First-principles data

KAu2AsO4 (space group I222, no. 23) by HSE → E_f -0.85 eV per atom
ordered GaSb0.25P0.75 (space group P63mc, no. 186) by HSE → computed direct band gap 1.275 eV
CuFeO2 (space group C2/m, no. 12) by vdW-DF-cx → mean density of states in a window of roughly ±0.4 eV centred on EF 0.667 states/eV per atom, largest atomic spin magnetic moment 3.459 Bohr magnetons [experiment: ordered moment 4.17 μB (for Fe, 4 K, neutron powder diffraction)]
Sn3As4 (space group P-43m) by r²SCAN → orientationally averaged effective hole mass (harmonic average) 0.383 m0
RbReO3Cl (space group P21/m, no. 11) by DFT-LDA → magnetization M 0.00 μB/atom
Cd2PbS3 (space group I4/mmm, no. 139) by GGA-PBEsol → mean atomic volume 21.8 Å³ per atom
Ru4NiAl5 (space group C2/m) by r²SCAN → mean density of states in a window of roughly ±0.2 eV centred on EF 0.434 states/eV per atom, VRH shear modulus G 121.3 GPa, E_Hill 305.5 GPa, polycrystalline Poisson's ratio ν (Hill average) 0.259, longitudinal acoustic velocity (polycrystalline average) 6.980 km/s, polycrystalline transverse sound velocity 3.981 km/s
HfZrSeTe5 (space group Pm, no. 6) by r²SCAN+D3(BJ) → density 7.196 g/cc, avg. NN distance rNN 2.792 angstrom, lattice parameter along the a axis 5.817 angstrom, unit-cell edge length b 3.914 angstrom, lattice constant c 10.11 angstrom, β (conventional cell) 98.29 degrees
Cd7HgS6Se2 (space group P3m1, no. 156) by WC → computed band-gap energy 0.15 eV
1T-VSeS (space group P3m1, no. 156) by r²SCAN+rVV10 → mean atomic volume 18.5 Å³ per atom
SrS3 (space group Aea2, no. 41), -1.2% biaxial strain parallel to (001) by DFT-LDA → orientationally averaged effective hole mass (harmonic average) 0.584 m0, E_strain 1.593 meV/atom, average in-plane normal stress (+ tensile, − compressive) -0.922 GPa
TaW6Mo (space group P4/mmm, no. 123) by GGA-PBEsol → elastic constant C33 523.5 GPa, elastic constant C44 136.6 GPa, polycrystalline Poisson's ratio ν (Hill average) 0.295, longitudinal acoustic velocity (polycrystalline average) 5.252 km/s, polycrystalline transverse sound velocity 2.832 km/s, θD from elastic constants 374.7 K
BaScAuTe3 (space group Cmcm, no. 63) by AK13 → orientationally averaged effective hole mass (harmonic average) 0.400 m0
Hf2TiSe4Te2 (space group Cm, no. 8) by r²SCAN+D3(BJ) → lattice parameter along the a axis 19.52 angstrom, unit-cell edge length b 3.748 angstrom, lattice constant c 6.428 angstrom, density 6.893 g/cc, avg. NN distance rNN 2.653 angstrom, β (conventional cell) 90.21 degrees
V2MoS4Se2 (space group P-6m2, no. 187) by rev-vdW-DF2 → mean atomic volume 18.6 Å³ per atom
V2Pd (space group Cmcm, no. 63) by r²SCAN → mean atomic volume 13.7 Å³ per atom
InGa4P2N2Sb (space group Cm), at 2.5 GPa by r²SCAN → lattice parameter along the a axis 12.39 angstrom, unit-cell edge length b 3.693 angstrom, lattice constant c 9.171 angstrom, density 5.542 g/cc, avg. NN distance rNN 2.121 angstrom, min. Sb–1NN distance 2.563 angstrom
scheelite ScVO4 by r²SCAN (remark: doubtful) → orientationally averaged effective hole mass (harmonic average) 1.837 m0
W2Ir3Co3 (space group P-6m2, no. 187) by PET-OMat-S (machine-learned potential) → bulk modulus B 298 GPa
Lu6P2SbAs3 (space group Cm) by HSE (remark: doubtful: it includes the strain energy of another functional's geometry) → E_f -1.61 eV per atom
KB6 (space group Pm-3m) by PET-OMAD-S (machine-learned potential) → E_f -0.01 eV per atom
NbPtS2Se2 (space group Pm, no. 6), under 1 GPa pressure by r²SCAN+D3(BJ) → lattice parameter along the a axis 5.798 angstrom, unit-cell edge length b 3.503 angstrom, lattice constant c 5.911 angstrom, density 7.055 g/cc, avg. NN distance rNN 2.454 angstrom, min. Pt–1NN distance 2.406 angstrom
TaAg5 (space group P4/mmm) by EAM (force field) → lowest Γ-point phonon frequency excluding acoustic modes (imaginary reported as negative) 42.05 1/cm
Sr2Pt3LiAs4 (space group P-4m2), on the lattice of Sr2Pt3LiSb4 by HSE (remark: doubtful) → mean density of states in a window of roughly ±0.2 eV centred on EF 0.266 states/eV per atom